Within PBE, a (100)-oriented surface of ordered TiGe0.5Si1.5 in C2 (4.2 Å thick film) is found to have an average DOS within approximately ±0.2 eV of the Fermi level of 0.648 states/eV per atom.
Within r2SCAN, Co4LaNi in Cmmm is found to have a calculated energy band gap of 0.00 eV.
A (10-10)-oriented surface of MoO2V in P-3m1 (7.1 Å thick film) was studied in PBEsol (remark: doubtful: the cells may differ in a second way, such as a distortion that only some of them made, so their differences needn't come from the stated change), where its average DOS within approximately ±0.2 eV of the Fermi level equals 0.662 states/eV per atom.
Within PBE, beta-Mg2P2O7 in C2/m is found to have a calculated direct band gap of 5.717 eV.
Experimentally, GeO2 (P42/mnm) has a formation enthalpy of -580.2 kJ/mol (crII, 298.15 K). Within PBE, rutile GeO2 in P42/mnm is found to have an E_f of -1.60 eV/atom.
A P-on-Si substitution (next to 3 C) in CSi3 in R-3m (with 16.7% phosphorus) was studied in PBEsol, where its average DOS within approximately ±0.4 eV of the Fermi level equals 0.233 states/eV per atom.
CdO3P in R3 was studied in PBE+D3(BJ), where its lattice parameter a equals 5.611 Å, its c equals 18.55 Å, its volumetric mass density equals 3.771 g/cc, its mean distance to the closest neighbouring atom equals 1.701 Å and its mean interatomic distance between cadmium and its 3 nearest neighbouring atoms equals 2.247 Å.
Within PBEsol, GaIn2Sb3 in P3m1 (+2% in-plane biaxial strain, (0001)-oriented (pseudocubic {111})) (remark: doubtful) is found to have an average DOS within approximately ±0.4 eV of the Fermi level of 0.067 states/eV per atom.
Within SevenNet-0 (machine-learned potential), Cu substituting for Co (6-fold site) in Co9S8 in I4/mmm (1 in 18) is found to have a ΔE_sub of 1.03 eV.
Measurements on Ba2CoO4 (P21/c) find an ordered moment of 2.69 μB (for Co, at 5 K, by neutron diffraction, on a single crystal). Ba2CoO4 in Pnma was studied in PBEsol (remark: not the ground state), where its largest on-site spin moment equals 2.736 Bohr magnetons.
A (11-20)-oriented surface of NiAs-type nickel(II) sulfide (5.1 Å thick film) was studied in r2SCAN (remark: doubtful: it includes the strain energy of another functional's geometry), where its specific surface energy equals 0.56 J m⁻².
A (11-20) film of ScB2 (about 11 Å thick) was studied in PBEsol, where its work function equals 3.74 eV.
Within r2SCAN, a (11-20)-oriented surface of AsGa3P2 in P3m1 (3.9 Å thick film) is found to have an ionization potential (IP) of 5.66 eV.
Within r2SCAN, a neutral interstitial O atom in F6Na2Th in P-62m (supercell size: 27 atoms) is found to have a largest atomic shift in the host crystal of 0.939 Å.
A (110)-oriented surface of rock salt zinc oxide in Fm-3m (7.5 Å thick film) was studied in PET-MAD-S 1.6 (machine-learned potential), where its specific surface energy equals 1.81 J m⁻².
A vanadium-on-Ti substitution in NiSiTi in P4/nmm (with 25% vanadium) was studied in LDA, where its average DOS within approximately ±0.4 eV of the Fermi level equals 0.719 states/eV per atom.
CuSn4 in Ccce was studied in r2SCAN, where its E_f equals 0.13 eV/atom.
A (100)-oriented surface of BaMgSi in P4/nmm (11.5 Å thick film) was studied in r2SCAN, where its average DOS within approximately ±0.2 eV of the Fermi level equals 0.181 states/eV per atom.
Al substituting for Si (site 3 of 4) in TiPt2NiSi4 in Pm (6.25% Al) was studied in PBE, where its average DOS within approximately ±0.4 eV of the Fermi level equals 0.511 states/eV per atom.
Within PBEsol, zinc blende beryllium sulfide in F-43m is found to have an average volume per atom of 14.2 Å^3/atom.
When Sb2Se3 (Pnma) is measured, the electron affinity is 4.15 eV. Within r2SCAN+D3(BJ), an atomically thin sheet of antimony selenide in Pnma (N = 2 layers) is found to have a CBM depth below vacuum of 4.18 eV.
ZrGeSi2N4O2 in P1 was studied in HSE06@PBE, where its calculated energy band gap equals 5.04 eV.
A W-on-Mo substitution in MoS4Zr in P-6m2 (sublattice concentration 1/4) was studied in rev-vdW-DF2, where its average DOS within approximately ±0.4 eV of the Fermi level equals 0.186 states/eV per atom.
The (001) surface of rock-salt ZrN in Fm-3m (6.8 Å film) was studied in WC (remark: doubtful: it includes the strain energy of another functional's geometry), where its specific surface energy equals 1.67 J m⁻².
Within PBEsol, Cs2SiCl6 in Fm-3m is found to have an effective mass of electrons of 0.64 m_0.
Within LDA, a (11-20)-oriented surface of ordered Ga0.5Al0.5N in P3m1 (6.2 Å thick film) is found to have a CBM depth below vacuum of 3.79 eV.
Ag3Au in P63/mmc was studied in PBE, where its lattice parameter a equals 5.858 Å, its c equals 4.814 Å, its volumetric mass density equals 12.09 g/cc, its mean distance to the closest neighbouring atom equals 2.929 Å and its minimum distance between any two atoms equals 2.928 Å.
Within PBEsol, neutral antisite Fe on the Bi sublattice (site 2 of 2) in Bi2FeO6Sc in R3 (supercell size: 30 atoms) (remark: not the ground state) is found to have a net spin magnetisation per cell of 20 Bohr magnetons and a largest on-site spin moment of 3.731 Bohr magnetons.
Within HSE06@PBE, the (010) surface of TaNbO5 in P21/m (7.7 Å film) is found to have a calculated energy band gap of 4.34 eV.
Within PBEsol, ordered Sn0.5Si0.5C in P-4m2 is found to have a max. Γ phonon freq. (computed cell) of 711.4 cm^-1 and an alloy formation enthalpy from the F-43m parent compounds SiC and SnC of 98.81 meV atom⁻¹.
An atomically thin sheet of ordered InTe0.75S0.25 was studied in PBE, where its mean distance to the closest neighbouring atom equals 2.719 Å, its geometric thickness (center to center of the outermost atoms) equals 3.842 Å, its lattice parameter a equals 6.041 Å, its lattice constant b equals 8.510 Å, its mean interatomic distance between sulfur and its 3 nearest neighbouring atoms equals 2.585 Å and its mean interatomic distance between tellurium and its 3 nearest neighbouring atoms equals 2.889 Å.
Within PBE, HfO6PbSrTi in I-4 is found to have a calculated energy band gap of 2.51 eV.